Q: What does EAM (force field) give for tetragonal MoFe$_{2}$Al (I4/mmm) (remark: doubtful)?
A: The volume is 13.7 Å³ per atom.

Q: What does DFT-PBEsol give for BaLa2HfO6 (P4/mmm)?
A: The volume is 16.8 Å³ per atom.

Q: What does PBE+D3(BJ) give for hexagonal ordered GaSe$_{0.5}$S$_{0.5}$ (P-6m2) (uniaxially strained by -1% along [1-100])?
A: The volume is 23.1 Å³ per atom.

Task: estimate the DFT-PBEsol result for hexagonal TaNbIn$_{2}$Se$_{4}$ (P-6m2) (pressurized to 3 GPa).
Answer: volume 21.8 Å³ per atom

Task: estimate the r2SCAN+rVV10 result for tetragonal ordered Si$_{0.5}$Ge$_{0.5}$ (I-4m2).
Answer: volume 16.9 Å³ per atom

Task: estimate the DFT (LDA) result for Ge4N4OS (Cm) (-2% uniaxial strain along [010]).
Answer: volume 14.1 Å³ per atom

Task: estimate the DFT-r2SCAN result for trigonal Ti$_{3}$ZrNb$_{2}$N$_{6}$ (P3m1) (pressurized to 4 GPa).
Answer: volume 10.2 Å³ per atom

Task: estimate the PBE+D3(BJ) result for orthorhombic gold dioxide (Cmcm).
Answer: volume 13.9 Å³ per atom

Q: What does DFT-r2SCAN give for hexagonal Li$_{2}$Pt (P6/mmm)?
A: The volume is 13.5 Å³ per atom.
Measurements on Li2Pt (P6/mmm) find a volume of 13.52 Å³/atom (diffraction).

Q: What does SevenNet-l3i5 (machine-learned potential) give for tetragonal VTaO$_{4}$ (P-4m2)?
A: The volume is 10.2 Å³ per atom.

Task: estimate the PET-OMAD-S+D3(BJ) (machine-learned potential) result for orthorhombic Zn$_{4}$SSe$_{2}$Te (Pmm2).
Answer: volume 22.1 Å³ per atom

Q: What does DFT-PBE give for rhombohedral LiTiO$_{2}$ (R3m)?
A: The volume is 9.5 Å³ per atom.

Q: What does SevenNet-0 (machine-learned potential) give for orthorhombic La$_{2}$YAl$_{3}$O$_{9}$ (Cmmm) (+1.6% (001) biaxial strain)?
A: The volume is 11.0 Å³ per atom.

Q: What does PET-OMAD-S (machine-learned potential) give for Ga3B2As4Sb (R3m) (-1% biaxial strain in the (0001) plane)?
A: The volume is 19.5 Å³ per atom.

Task: estimate the DFT-r2SCAN result for orthorhombic Sc$_{2}$YGaN$_{4}$ (Pmmm).
Answer: volume 11.8 Å³ per atom

Task: estimate the DFT-PBE result for cesium tin(IV) iodide double perovskite.
Answer: volume 48.5 Å³ per atom
Measurements on Cs2SnI6 (Fm-3m) find a volume of 43.67 Å³/atom (293 K, diffraction).